According to DD-r²SCANH with spin-orbit coupling, CaZn2P2 (P-3m1, trigonal) (geometry optimized with r2SCAN) has a theoretical minimum direct band gap of 1.98 eV. At the revTPSS level, defect chalcopyrite CdIn2Te4 (I-4) shows a theoretical minimum direct band gap of 1.04 eV. When it is measured, the smallest direct gap is 1.25 eV. According to RPBE, K2S (Fm-3m, cubic) has a theoretical minimum direct band gap of 2.53 eV. According to HSE06+D3, CsSc(SeO3)2 (Pnma, orthorhombic) has a theoretical minimum direct band gap of 5.92 eV. When it is measured, the optical gap is 5.2 eV (298 K, UV-vis diffuse reflectance). At the DD-RSH-CAM with spin-orbit coupling level, Zn2Mo3O8 (P63mc) (on the r2SCAN+U structure) shows a theoretical minimum direct band gap of 3.41 eV. Measurements on Zn2Mo3O8 (P63mc) find a smallest direct gap of 1.9 eV (single crystal, photoelectrochemical photocurrent spectrum). According to HSEsol, RbCuZrSe3 (Cmcm, orthorhombic) has a theoretical minimum direct band gap of 0.94 eV. In experiments on it, the band gap is 0.95 eV (diffuse reflectance). According to HSE06 hybrid DFT, calcite (CaCO3) has a theoretical minimum direct band gap of 7.36 eV. At the B3LYP level, BaCuTeF (P4/nmm, tetragonal) shows a theoretical minimum direct band gap of 2.53 eV. As measured, it has a band gap of 2.3 eV (298 K, bulk sample). At the DD-r²SCANH with spin-orbit coupling level, half-Heusler LiZnN (geometry optimized with r2SCAN) shows a theoretical minimum direct band gap of 2.13 eV. In experiments on it, the band gap is 1.91 eV (at an unstated temperature). According to QSGW, LiSrBO3 (P21/c, monoclinic) (geometry optimized with r2SCAN) has a theoretical minimum direct band gap of 9.48 eV. According to PBE0, Cs3Sb2Br9 (P-3m1) (on the r2SCAN+rVV10 structure) has a theoretical minimum direct band gap of 3.02 eV. Experimentally, it has a band gap of 2.36 eV (trigonal). According to r²SCANh, SnNb2O6 (C2/c) has a theoretical minimum direct band gap of 2.64 eV.